Comparing methods with experiment: shear modulus

D03 Fe3Si. Experiment gives 88 GPa (experimental value quoted from Rausch and Kayser). Calculations give 50 GPa with r2SCAN, 111.6 GPa with PBEsol, 95.35 GPa with PBE, 117 GPa with LDA and 78.5 GPa with HSE06.

Sr(NO3)2 (Pa-3). Measurements give 11.5 GPa (293 K, Hill average of single-crystal elastic constants) and 13.8 GPa (298 K, Hill average of single-crystal elastic constants). Calculations give 11.1 GPa with HSE06, 14 GPa with r2SCAN, 13 GPa with PBEsol, 10.5 GPa with PBE and 17.1 GPa with LDA.

Sm2O3 (C2/m). In the lab it is 54.8 GPa (polycrystal, room-temperature moduli extrapolated linearly to zero porosity). Calculations give 60 GPa with r2SCAN.

galaxite (MnAl2O4). Experiment gives 88.7 GPa (single crystal, Brillouin scattering). Calculations give 75.1 GPa with PBE, 78 GPa with MS2, 77.5 GPa with LDA, 75.6 GPa with PBEsol and 76.1 GPa with AM05.

calcite-type MgCO3. Measurements give 67.93 GPa (calcite type, 298 K, Hill average of single-crystal stiffnesses, ultrasonic pulse), 68 GPa (Voigt-Reuss-Hill average of ultrasonic constants) and 69.9 GPa (Brillouin scattering). Calculations give 73 GPa with LDA, 67.3 GPa with PBEsol, 62.4 GPa with BEEF-vdW, 72 GPa with r2SCAN and 68.5 GPa with HSE06.

ferroelectric LiNbO3. In the lab it is 68 GPa and 66.2 GPa (trigonal, single crystal, 293 K, Hill average of single-crystal constants, adiabatic, resonance). Calculations give 67 GPa with r2SCAN, 65.9 GPa with PBE0, 65.4 GPa with HSE06, 75.1 GPa with LDA and 67.1 GPa with PBEsol.

CaHPO4·2H2O (Cc). In the lab it is 24 GPa (ultrasonic). Calculations give 22.8 GPa with r2SCAN+rVV10.

KPb2Cl5 (P21/c). Experiment gives 11 GPa (monoclinic, G44 component), 14.3 GPa (monoclinic, G66 component) and 11.1 GPa (monoclinic, G55 component). Calculations give 12 GPa with r2SCAN, 13.6 GPa with LDA, 11.9 GPa with LAK, 4.84 GPa with BLYP and 8.97 GPa with BEEF-vdW.

rhombohedral Sb (R-3m). In the lab it is 19.6 GPa (A7), 20.4 GPa, 20 GPa (trigonal) and 19.3 GPa. Calculations give 21.65 GPa with PET-MAD-S 1.6 (machine-learned potential), 24.6 GPa with r2SCAN, 26.8 GPa with PBE0, 29.29 GPa with PBEsol and 29.29 GPa with LDA.

cubic ZrP2O7 (Pa-3). Experiment gives 35 GPa (ceramic, about 96% dense, pressureless sintered). Calculations give 51 GPa with r2SCAN.

rock-salt RbI. In the lab it is 5.03 GPa. Calculations give 5.1 GPa with HSE06, 4.84 GPa with PBE, 6.28 GPa with LDA, 5.29 GPa with PBEsol and 5.52 GPa with r2SCAN.

cubic SrVO3 (Pm-3m). Measurements give 90 GPa. Calculations give 103 GPa with r2SCAN+U, 114 GPa with r2SCAN, 120 GPa with PBEsol, 74.6 GPa with PET-OMat-S (machine-learned potential) and 118 GPa with r2SCAN+rVV10.